Calculated properties

Y2Ir6B (space group Fm-3m) | r2SCAN | V/N: 15.3 Å3/atom
MnCuO₂ (space group P1̄, No. 2), ε = +2% along [100], all other strain components zero | mBJ | largest on-site spin moment: 3.571 Bohr magnetons [measured: unstrained MnCuO2 (triclinic, magnetically ordered, P-1): ordered moment 3.05 μB (powder, for Mn, earlier neutron diffraction)]